Computed values

Within vdW-DF2, trigonal Sn3Cu5Ni4 (P3m1) is found to have a formation energy from the elements of 0.13 eV per atom.

M'-type yttrium tantalate ((001) biaxial strain, ε = -2.25%) was studied in GLLB-SC, where its computed smallest direct gap equals 6.983 eV. In experiments on unstrained YTaO4 (C2/c), the optical gap is 5.0 eV (single crystal, absorption edge from Tauc plots of polarized transmittance).

Within PBE, orthorhombic potassium niobate (under +4.5% shear between [001] and [010]) (remark: doubtful) is found to have a lowest q = 0 optical phonon frequency ν_opt (minus sign if imaginary) of -55.19 cm⁻¹.

monoclinic ordered Ge0.5Si0.5O2 (P21) (ε_[001] = +1.6%, uniaxial) was studied in PBE0@PBE, where its computed band gap equals 6.88 eV.

Within PBE, monoclinic Pb6S3SeTe2 (C2/m) (ε_[100] = +0.8%, uniaxial) is found to have a mean atomic volume of 30.3 Å³/atom.

Within r²SCAN, rhombohedral BiV3Sb (R-3m) ((0001) biaxial strain, ε = -0.5%) is found to have an a of 5.587 Å, a c of 20.13 Å, a density of 8.853 g/cm^3, a mean nearest-neighbour distance of 2.676 Å, a min. Sb–1NN distance of 2.754 Å and a largest Sb–ligand distance in the first coordination shell of 2.786 Å.

trigonal ordered Cd0.5Zn0.5S0.5Se0.5 (P3m1) was studied in Stillinger-Weber (force field), where its shear modulus (VRH average) equals 35.09 GPa, its modulus of elasticity (Hill average) equals 89.99 GPa, its second-order elastic constant C11 equals 115.8 GPa, its second-order elastic constant C12 equals 48.40 GPa, its second-order elastic constant C13 equals 41.56 GPa and its second-order elastic constant C33 equals 125.1 GPa.

trigonal TiCe2O6 (P-3m1) was studied in PBEsol (remark: without LO-TO splitting), where its highest-frequency Γ mode without LO–TO splitting equals 590 cm⁻¹.